Computed values

GGA-PBE run on TiO₂ (space group P3₂21, trigonal), (0001) plane strained biaxially by -1.6% finished: cell volume per atom = 19.9 Å³ per atom; vs measured: unstrained TiO2 (P42/mnm): volume 10.41 Å³/atom (diffraction)
GGA-PBEsol run on wurtzite InAs (remark: doubtful) finished: arithmetic mean of the Voigt and Reuss shear moduli = 24.46 GPa, E_Hill = 64.06 GPa, elastic stiffness c11 = 91.14 GPa, elastic stiffness c12 = 45.64 GPa, elastic stiffness c13 = 30.73 GPa, elastic stiffness c33 = 108.0 GPa; vs measured: InAs (F-43m): shear modulus 29.5 GPa (isotropic average of measured elastic constants), Young's modulus 76 GPa (polycrystal)
WC run on NbMoN2 (space group P-3m1) finished: electronic density of states near the Fermi level (within about 0.2 eV) = 0.395 states/eV per atom, avg. Fermi velocity vF = 6.073 10⁵ m/s
HSE06@PBE run on ZrSiC₂ (space group Cm, monoclinic), -3% uniaxial deformation along [001] finished: calculated VBM–CBM gap = 0.65 eV